Simulation summary

[HSE] FePS3 [C2/m], on the r2SCAN+rVV10 structure: calculated minimum vertical gap between the valence and conduction bands = 2.71 eV
[B3LYP] Ba4Ru3O10 [#64]: calculated minimum vertical gap between the valence and conduction bands = 1.89 eV
[HSE06, corrected for spin-orbit coupling] Tl2O [R-3m]: calculated minimum vertical gap between the valence and conduction bands = 1.25 eV
[r2SCAN0] CaCuP2O7 [#14]: calculated minimum vertical gap between the valence and conduction bands = 5.85 eV
[HSE] columbite CoNb2O6: calculated minimum vertical gap between the valence and conduction bands = 3.82 eV
[G₀W₀@r2SCAN, plus r2SCAN's shift by spin-orbit coupling] Cs3Nb2AsSe11 [Cc], on the r2SCAN+rVV10 structure: calculated minimum vertical gap between the valence and conduction bands = 2.48 eV
[HSE] CeRu4P12 [#204]: calculated minimum vertical gap between the valence and conduction bands = 0.38 eV; vs experiment: band gap 0.09 eV (filled skutterudite, resistivity)
[r2SCAN0] rock-salt LaP [Fm-3m], on the r2SCAN structure: calculated minimum vertical gap between the valence and conduction bands = 1.29 eV
[PBE0] rutile (TiO2): calculated minimum vertical gap between the valence and conduction bands = 4.20 eV; vs experiment: smallest direct gap 3.2 eV (rutile)
[HSE06, corrected for spin-orbit coupling] Tl3AsSe3 [#160]: calculated minimum vertical gap between the valence and conduction bands = 1.33 eV; vs experiment: band gap 1.3 eV
[revTPSS] YAB (YAl3(BO3)4) [R32]: calculated minimum vertical gap between the valence and conduction bands = 5.66 eV; vs experiment: optical gap 7.29 eV (vacuum-ultraviolet transmission cutoff)
[HSE06, corrected for spin-orbit coupling] HfGeO4 [I41/a]: calculated minimum vertical gap between the valence and conduction bands = 6.39 eV
[HSEsol] CdMoTeO6 [P-421m]: calculated minimum vertical gap between the valence and conduction bands = 4.52 eV; vs experiment: band gap 3.59 eV (tetragonal)
[rev-vdW-DF2] orthorhombic CsPbBr3 (remark: it relaxed far from the starting structure): calculated minimum vertical gap between the valence and conduction bands = 2.06 eV
[r2SCANh] BaIn2O4 [#14]: calculated minimum vertical gap between the valence and conduction bands = 2.66 eV; vs experiment: band gap 2.8 eV (monoclinic, powder, diffuse reflectance)
[PBE0] sulvanite Cu3NbSe4 [P-43m]: calculated minimum vertical gap between the valence and conduction bands = 3.50 eV; vs experiment: smallest direct gap 2.45 eV (powder, optical absorption)